Simulation summary

## CeSnO4 (space group R-3m), 1 + 1 superlattice
rev-vdW-DF2 results
bulk modulus B: 161 GPa

## Ir4GaSn2Pb (space group P-6m2), 1 + 1 superlattice
DFT-PBEsol results
DOS near EF (about ±0.4 eV): 0.492 states/eV per atom

## SiP (silicon phosphide), 2D sheet
HSE06+D3 results
calculated band gap Eg: 2.17 eV

## Ca2Pd2Al2SiGe (space group Pm), 1 + 1 superlattice
PET-OMat-S (machine-learned potential) results
formation energy: -0.60 eV atom⁻¹

## Ni4BC (space group P-3m1), 2 + 2 superlattice
DFT-HSE06 results
DOS near EF (about ±0.4 eV): 0.296 states/eV per atom

## MnAsTe2 (space group R-3m), 2 + 2 superlattice
DFT-r2SCAN results
DOS near EF (about ±0.4 eV): 0.538 states/eV per atom
degree of spin polarisation around EF: -19.21 %
maximum local spin moment: 4.054 μ_B

## L12 Pt3Ag
LAK results
volume: 16.6 Å^3/atom
observed: volume 14.83 Å³/atom (diffraction)

## Ba2SrMgSe2S2 (space group Pm), 1 + 1 superlattice
DFT-HSE06 results
formation energy: -1.97 eV atom⁻¹

## Zr6CdIn (space group Pm-3), 1 + 1 superlattice
DFT-HSE06 results
calculated band gap Eg: 0.00 eV

## CsRbMgCdSb2 (space group Pm), 2 + 2 superlattice
PET-OMAD-S (machine-learned potential) results
formation energy: -0.50 eV atom⁻¹

## Zr3N (space group R-3c)
SCAN+rVV10 results
DOS near EF (about ±0.4 eV): 0.745 states/eV per atom

## Ir4CoPtNi2 (space group P-4m2), 2 + 2 superlattice
DFT-PBEsol results
volume: 12.8 Å^3/atom

## Ir3Ni2 (space group R-3m)
DFT-PBEsol results
DOS near EF (about ±0.4 eV): 1.392 states/eV per atom
degree of spin polarisation around EF: -5.82 %
maximum local spin moment: 0.173 μ_B

## La2Ni2Au (space group Cmmm)
PET-OMat-S (machine-learned potential) results
Hill-averaged shear modulus GH: 21.27 GPa
Young's modulus (Voigt–Reuss–Hill average): 58.04 GPa
Voigt-Reuss-Hill Poisson ratio ν_VRH: 0.364
polycrystalline longitudinal elastic wave velocity vl: 3.318 km s⁻¹
shear sound speed (polycrystalline): 1.532 km s⁻¹
Debye temperature from elastic constants: 184.2 K

## ordered Hf0.5Ti0.5Pd3 (space group P4/mmm), 2 + 2 superlattice
r²SCAN+SOC results
calculated band gap Eg: 0.00 eV

## Ta3Ag (space group P4/mmm)
DFT-r2SCAN results
theoretical density: 15.11 g cm⁻³
average nearest-neighbor distance: 2.832 angstrom
lattice constant a: 3.354 angstrom
lattice parameter c: 6.360 angstrom
mean interatomic distance between silver and its 14 nearest neighbouring atoms: 3.072 angstrom